Formula & Space group & System & Theory & Remark & Result & expt. \\
\hline
GaN in the flat-layer P6_3/mmc-type hexagonal structure (planarity imposed), 16.7% of cation sites occupied by Y & - & in-plane lattice fixed to that of wurtzite (0001) at +2% biaxial strain, one Ga40Y8N48 special quasirandom structure & DFT (LDA) & not checked against measurements & lattice constant a 3.322 Å; lattice constant c 4.849 Å & - \\
Ga-substituted wurtzite Al0.75Sc0.25N (16.7% cation-site substitution) & - & (0001)-oriented film at -2% biaxial strain, single Al28Sc12Ga8N48 special quasirandom structure & r2SCAN+rVV10 & not checked against measurements & lattice constant a 3.163 Å; lattice constant c 5.146 Å & - \\
LuNi2Ge2 & I4/mmm & - & DFT (PBEsol) & - & lattice constant a 3.9609 Å; lattice constant c 9.6825 Å & - \\
Cu2ScAl & Fm-3m, #225 & - & RPBE & - & lattice constant a 6.2758 Å & a = 6.199 Å \\
Ca2TiO4 in the Ruddlesden-Popper structure & - & (001) epilayer with 0% biaxial strain, Pbca structure, axes follow the ideal RP unit cell, labeled so that a ≤ b & DFT (LDA) & not checked against measurements & lattice constant a 3.773 Å; lattice constant b 3.773 Å; lattice constant c 11.668 Å; volume per formula unit 83.04 Å³; mean bond angle at the anions that join octahedra 156.4 degrees & - \\
Y-substituted wurtzite GaN (25% cation-site substitution) & - & σ = 0, single SQS configuration, Ga36Y12N48 & DFT (LDA) & not checked against measurements & lattice constant a 3.312 Å; lattice constant c 5.221 Å & - \\
polar orthorhombic (Pca21) ZrO2 with Y on 6.25% of the cation sites, Sc on 6.25% of the cation sites and compensating vacancies on 3.12% of the O sites & - & stress-free, one quasi-random Zr28Y2Sc2O62 cell & DFT (PBEsol) & not checked against measurements; a more distorted form of the stress-free polar phase is lower & lattice constant a 5.248 Å; lattice constant b 5.064 Å; lattice constant c 5.108 Å & - \\
LiSr2Ge3 & Pnnm, #58 & cell edges c, a, b in order of increasing length & DFT (r2SCAN) & - & lattice constant a 11.101 Å; lattice constant b 11.851 Å; lattice constant c 4.617 Å & - \\
AlN in the flat-layer P6_3/mmc-type hexagonal structure (planarity imposed), 25% of cation sites occupied by In & - & σ = 0, single SQS configuration, Al36In12N48 & DFT (LDA) & not checked against measurements & lattice constant a 3.373 Å; lattice constant c 4.376 Å & - \\
(Ca, V)-codoped AlN in the rocksalt structure (16.7% and 8.33% of cation sites, respectively) & - & σ = 0, single SQS configuration, Al36Ca8V4N48 & DFT (PBEsol) & not checked against measurements & lattice constant a 4.219 Å & - \\
(Mg, Zr)-codoped w-AlN with Mg on 8.33% and Zr on 8.33% of cation sites & - & (0001)-oriented film at -1% biaxial strain, single Al40Mg4Zr4N48 special quasirandom structure & DFT (PBEsol) & not checked against measurements & lattice constant a 3.151 Å; lattice constant c 5.047 Å & - \\
ZB AlN containing 8.33% gadolinium (cation basis) & - & σ = 0, single SQS configuration, Al44Gd4N48 & DFT (LDA) & not checked against measurements & lattice constant a 4.416 Å & - \\